We ran PBE on orthorhombic ordered Zr0.5Ti0.5N [Pmmn, #59] and found that its calculated energy gap is 0.00 eV.
We ran LDA on monoclinic YScTa2O8 [C2, #5] and found that its cell length a is 6.785 Å, its b is 10.58 Å, its lattice parameter c is 4.957 Å, its crystallographic density Dx is 7.712 g/cm³, its mean nearest-neighbour distance is 1.949 Å and its average nearest-neighbor distance around Sc (CN = 8) is 2.232 Å.
When triclinic Hf2TiVO8 [P-1, #2] is calculated with PBEsol, the highest spin moment of any atom is 0.742 μB and the energy relative to the composition-weighted average of Ti3VO8 and Hf3VO8 in their C2/m forms is 4.923 meV per atom.
We ran r2SCAN on orthorhombic ordered Al0.25In0.75P0.5As0.5 [Fmm2, #42] (remark: doubtful: it includes the strain energy of another functional's geometry) and found that its formation energy per atom is -0.46 eV/atom.
When a sheet of Bi2ScSbSe2Te4 [Pm] (1 layer) is calculated with LDA (remark: doubtful), the conduction band minimum below the vacuum level is 4.45 eV.
We ran r²SCAN+D3(BJ) on a neutral Te antisite on the S site (next to 3 Sn) in trigonal TiSnS2Te2 [P3m1, #156] (24-site supercell, all Δμ = 0 relative to the elemental phases) and found that its E_f is 0.73 eV.
We ran PBE on the orthorhombic tantalum monoboride (001) surface [Cmcm, #63] (9.4 Å thick) (remark: doubtful: it includes the strain energy of another functional's geometry) and found that its surface energy σ is 3.50 J/m^2.
Measurements on RuOCl2 (Immm) find a = 3.52 Å (on the paper's own axes). We ran PBE+D3(BJ) on RuOCl2 [Immm] and found that its cell length a is 3.554 Å, its b is 3.667 Å, its lattice parameter c is 11.28 Å, its crystallographic density Dx is 4.246 g/cm³, its mean nearest-neighbour distance is 2.114 Å and its average layer-to-layer distance is 5.641 Å.
When orthorhombic ordered Ga0.5Al0.5Sb0.5As0.5 [I212121, #24] is calculated with PBEsol, the reciprocal of the direction-averaged inverse hole effective mass is 0.121 m0, the isotropic shear modulus μ (Hill approximation) is 34.70 GPa, the modulus of elasticity (Hill average) is 87.53 GPa, the maximum zone-centre vibrational frequency of the computational cell is 350.5 1/cm and the energy relative to the composition-weighted average of GaAlSb2 and GaAlAs2 in their P-4m2 forms is 14.49 meV per atom.
We ran PBE on the monoclinic ordered Ta0.5Nb0.5C (010) surface [C2/m, #12] (4.7 Å thick) and found that its mean nearest-neighbour distance is 2.176 Å, its extent of the slab's atomic coordinates along the surface normal is 3.185 Å and its shortest nearest-neighbor distance is 2.117 Å.
We ran PBE+D3(BJ) on a sheet of 2H-SnS2 [P-3m1] (1 layer) and found that its formation energy per atom is -0.46 eV/atom.
We ran r²SCAN+rVV10 on Al5InGa2P6As2 [P1] (remark: doubtful) and found that its CBM effective mass is 0.33 m0.
We ran r2SCAN on orthorhombic ordered Sn0.5Si0.5O2 [C2221, #20] and found that its cell length a is 7.206 Å, its b is 7.229 Å and its lattice parameter c is 7.417 Å.
We ran PBE on trigonal ordered Cd0.5Hg0.5S0.5Se0.5 [P3m1, #156] (remark: doubtful: the gap is so narrow that the bands may be crossed or inverted) and found that its calculated direct band gap is 0.030 eV.
When orthorhombic CuPdSn8 [C222, #21] is calculated with r2SCAN, the atomic volume is 24.1 Å^3/atom.
Measurements on TiSi2 (Fddd) find a work function of 3.95 eV. When the C54 titanium disilicide (001) surface [Fddd, #70] (4.2 Å thick) is calculated with LDA, the E_vac − EF is 4.24 eV.